Calculated properties

formula, space group, case, method, remark, result, measured
cubic TiFeLa₂S₆, "Fm3̄m, cubic", -, DFT-r2SCAN, -, theoretical band gap 0.2 eV, -
MgAgAs-type PtTiGe, -, -, rSCAN, -, volume 18 Å³/atom, -
cubic Hg₂CuZr, "F4̄3m, cubic", -, DFT-PBE, -, density of states within about 0.2 eV of the Fermi level 0.434 states/eV per atom; mean Fermi velocity 5.499 10⁵ m/s, -
tetragonal YSi₂TaO₈, "I4̄m2, tetragonal", -, DFT-PBEsol, -, elastic constant C13 137.7 GPa; elastic constant C33 486.2 GPa; elastic constant C44 93.97 GPa; Poisson's ratio (Hill average) 0.302; longitudinal speed of sound in a polycrystal 7.785 km/s; transverse speed of sound in a polycrystal 4.149 km/s, -
GeBiSbTe4, R3m, -, DFT (LDA), without LO-TO splitting, top optical phonon 174 cm-1, -
orthorhombic GeSi₂O₆, "C222, orthorhombic", at p = 12 GPa, DFT-HSE06, -, theoretical band gap 6.7 eV, -
HfTiTa2Si8, Pm, -1.2% biaxial strain in the (001) plane, DFT-r2SCAN, -, theoretical band gap 0.0 eV, -
fluorite-type ScH2, Fm-3m, +3% biaxial strain in the (001) plane, PET-OMAD-S (machine-learned potential), -, volume 9 Å³/atom, unstrained ScH2 (Fm-3m): volume = 9.12 Å³/atom (diffraction)
orthorhombic PdPbS₂, "Imma, orthorhombic", -, DFT-r2SCAN, -, mean electron mass 0.33 m_e, -
orthorhombic AuIn₂Sb₃, "Imm2, orthorhombic", -, DFT-PBEsol, -, bulk modulus 47 GPa, -
rhombohedral Bi₂Cd₂AuAg, "R3m, rhombohedral", -0.5% (0001) biaxial strain, DFT-PBE, -, volume 26 Å³/atom, -
tetragonal Al₂ScBiO₆, "I4̄2m, tetragonal", -, DFT-PBE, -, volume 10 Å³/atom, -